## AlSb
HSE06+D3 results
low-frequency dielectric constant: 10.9
expt.: static permittivity 11.21 (zincblende, 300 K)

## TlBiTe2 (R-3m)
r2SCAN+rVV10 results
low-frequency dielectric constant: 95.3

## W₂SnMg₄O₁₂ (R3̄, no. 148)
r2SCAN meta-GGA results
low-frequency dielectric constant: 19.6

## TaTiYO₆ (Pna2₁, no. 33)
r2SCAN meta-GGA results
low-frequency dielectric constant: 42.7
expt.: TaTiYO6 (alloy, Pbcn): static permittivity 22.1 (98% dense, microwave post resonator)